DFT results

## alpha-quartz GeO2 (space group P3221)
DFT (LDA) results
calculated band gap: 3.1 eV
observed: band gap = 6.6 eV (hexagonal, quartz type)

## NbWMo2Te8 (space group P-6m2)
RPBE results
calculated band gap: 0.0 eV

## InGa3TeSe3 (space group P3m1), -2.4% biaxial strain in the (0001) plane
PBEsol+D3(BJ) results
calculated band gap: 0.8 eV

## InBiNF (space group P3m1)
r2SCAN+D4 results
calculated band gap: 0.0 eV

## Ca2PH (space group P-6m2), at 6 GPa
hybrid DFT (HSE06) results
calculated band gap: 2.2 eV

## BaZrO3 (barium zirconate) (space group I4/mcm)
HSE06@PBE results
calculated band gap: 5.1 eV
observed: BaZrO3 (cubic perovskite, Pm-3m): band gap = 5.3 eV

## MgPbO2 (space group P4/nmm)
HSE06@PBE results
calculated band gap: 2.8 eV

## VH (vanadium monohydride) (space group Fm-3m), on the lattice of NiH
revPBE results
calculated band gap: 0.0 eV

## MgAl2CGe (space group P3m1), at 3 GPa
BLYP results
calculated band gap: 0.0 eV

## WMo3S4Se4 (space group P3m1)
r2SCAN+D3(BJ) results
calculated band gap: 0.6 eV

## Ba2PbO4 (barium orthoplumbate) (space group I4/mmm), on the lattice of Ba2SnO4
GLLB-SC results
calculated band gap: 2.6 eV
observed: Ba2PbO4 (I4/mmm): optical gap = 1.45 eV (from a Tauc plot, at an unstated temperature, by diffuse reflectance, on a powder)

## ZrHfO4 (space group P-4m2)
GW (G₀W₀@PBEsol) results
calculated band gap: 6.0 eV